Compound  Space group  Case  Theory  Remark  Result  measured
Ti2InB  P63/mmc  on the lattice of Ti2InC  PBE  -  density of states within about 0.2 eV of the Fermi level 0.580 states/eV per atom  -
fluorite-type AuIn₂  -  -  LDA+SOC  -  density of states within about 0.2 eV of the Fermi level 0.350 states/eV per atom; mean Fermi velocity 10.98 10⁵ m/s  -
SrSi₂ (strontium disilicide)  P6/mmm, no. 191  at the lattice parameters of SrGa₂  PBEsol  -  density of states within about 0.2 eV of the Fermi level 0.606 states/eV per atom; mean Fermi velocity 6.251 10⁵ m/s; Drude plasma energy (mean over directions) 5.546 eV; Drude plasma energy (in the basal plane) 6.394 eV; Drude plasma energy (along c) 3.242 eV; resistivity times mean free path, ρλ (mean over directions) 11.91 10⁻¹⁶ Ω m²  -
ZrS  P4/nmm  +2.25% shear strain between [100] and [001]  PBE  doubtful: the cells may differ in a second way, such as a distortion that only some of them made, so their differences needn't come from the stated change  density of states within about 0.2 eV of the Fermi level 0.578 states/eV per atom; mean Fermi velocity 4.414 10⁵ m/s; energy relative to the unstrained cell -1.559 meV/atom; shear stress 0.109 GPa  -
LaPt₅  P6/mmm, no. 191  -  PBEsol  -  density of states within about 0.2 eV of the Fermi level 0.717 states/eV per atom; Drude plasma energy (mean over directions) 4.935 eV; Drude plasma energy (in the basal plane) 4.232 eV; Drude plasma energy (along c) 6.103 eV; resistivity times mean free path, ρλ (mean over directions) 10.63 10⁻¹⁶ Ω m²; resistivity times mean free path, ρλ (in the basal plane) 14.09 10⁻¹⁶ Ω m²  -
Ti₂InGe  P6₃/mmc, no. 194  -  LDA (VWN)  -  density of states within about 0.2 eV of the Fermi level 0.640 states/eV per atom  -
TaZr₂NbN₄  P-6m2, no. 187  -  LDA  -  density of states within about 0.2 eV of the Fermi level 0.359 states/eV per atom  -
β-tin silicon  I4₁/amd, no. 141  -  LDA  -  density of states within about 0.2 eV of the Fermi level 0.352 states/eV per atom; mean Fermi velocity 12.59 10⁵ m/s; energy relative to the diamond structure 203.0 meV/atom  -
AlB2-type yttrium diboride  -  -  PBEsol  -  density of states within about 0.2 eV of the Fermi level 0.330 states/eV per atom; mean Fermi velocity 6.015 10⁵ m/s; Drude plasma energy (mean over directions) 5.282 eV; Drude plasma energy (in the basal plane) 5.508 eV; Drude plasma energy (along c) 4.800 eV; resistivity times mean free path, ρλ (mean over directions) 11.16 10⁻¹⁶ Ω m²  -
AuAg₂Sn  P-6m2, no. 187  -  vdW-DF-cx  -  density of states within about 0.2 eV of the Fermi level 0.286 states/eV per atom; mean Fermi velocity 11.54 10⁵ m/s  -
Al₂AsP  R-3m, no. 166  -  PBEsol  -  density of states within about 0.2 eV of the Fermi level 0.314 states/eV per atom; mean Fermi velocity 7.214 10⁵ m/s; shear modulus (Hill average) 49.08 GPa; Young's modulus (Hill average) 126.2 GPa; elastic constant C11 161.3 GPa; elastic constant C12 63.84 GPa  -
TaNbC₂  P4/mmm, no. 123  -  LDA  -  density of states within about 0.2 eV of the Fermi level 0.337 states/eV per atom; mean Fermi velocity 8.606 10⁵ m/s  -
VSb2  I4/mcm  on the lattice of TiSb2  PBE  -  density of states within about 0.2 eV of the Fermi level 0.894 states/eV per atom; spin polarisation near the Fermi level -0.87 %; largest spin moment on one atom 0.227 μB  -
WCSi  I4mm, no. 107  -  revPBE  -  density of states within about 0.2 eV of the Fermi level 0.485 states/eV per atom; mean Fermi velocity 4.963 10⁵ m/s  -
TiNi2Sn  Fm-3m  -  PBEsol  -  density of states within about 0.2 eV of the Fermi level 0.651 states/eV per atom; mean Fermi velocity 3.119 10⁵ m/s; shear modulus (Hill average) 41.63 GPa; Young's modulus (Hill average) 115.7 GPa; elastic constant C11 194.7 GPa; elastic constant C12 164.1 GPa  -
LaAl₂Ge₂  P-3m1, no. 164  -  PBE+D3(BJ)  -  density of states within about 0.2 eV of the Fermi level 0.364 states/eV per atom  -
TiRu  Pm-3m, no. 221  at the lattice parameters of ZrRu  PBE+SOC  -  density of states within about 0.2 eV of the Fermi level 0.297 states/eV per atom  -
CaNi₂P₂  I4/mmm, no. 139  at the lattice parameters of YNi₂P₂  PBE  -  density of states within about 0.2 eV of the Fermi level 0.433 states/eV per atom  -
B2 rhodium aluminide  -  -  PBEsol  -  density of states within about 0.2 eV of the Fermi level 0.266 states/eV per atom; mean Fermi velocity 5.701 10⁵ m/s; Drude plasma energy (mean over directions) 4.912 eV; resistivity times mean free path, ρλ (mean over directions) 17.05 10⁻¹⁶ Ω m²  -
hcp Mg  P63/mmc  -  PBEsol  -  density of states within about 0.2 eV of the Fermi level 0.428 states/eV per atom; Drude plasma energy (mean over directions) 7.704 eV; Drude plasma energy (in the basal plane) 7.540 eV; Drude plasma energy (along c) 8.020 eV; resistivity times mean free path, ρλ (mean over directions) 9.610 10⁻¹⁶ Ω m²; resistivity times mean free path, ρλ (in the basal plane) 9.828 10⁻¹⁶ Ω m²  -
δ′-NbN  P63/mmc  -2% biaxial strain in the (0001) plane  r2SCAN  -  density of states within about 0.2 eV of the Fermi level 0.162 states/eV per atom; mean Fermi velocity 4.354 10⁵ m/s; Drude plasma energy (mean over directions) 2.918 eV; Drude plasma energy (in the basal plane) 2.749 eV; Drude plasma energy (along c) 3.228 eV; resistivity times mean free path, ρλ (mean over directions) 27.74 10⁻¹⁶ Ω m²  NbN (Fm-3m): plasma energy = 10.6 eV (film, ellipsometry), plasma energy = 8.89 eV (film, Drude-Lorentz fit to a published dielectric function)
Nb₂CAs MAX phase  -  -  PBE  -  density of states within about 0.2 eV of the Fermi level 0.375 states/eV per atom  -
hcp thallium metal  -  -  r2SCAN  -  density of states within about 0.2 eV of the Fermi level 0.412 states/eV per atom; mean Fermi velocity 11.34 10⁵ m/s  -
PtCuAl  P3m1, no. 156  -  r2SCAN  -  density of states within about 0.2 eV of the Fermi level 0.414 states/eV per atom; mean Fermi velocity 7.429 10⁵ m/s; shear modulus (Hill average) 56.77 GPa; Young's modulus (Hill average) 152.8 GPa; elastic constant C11 229.2 GPa; elastic constant C12 124.4 GPa  -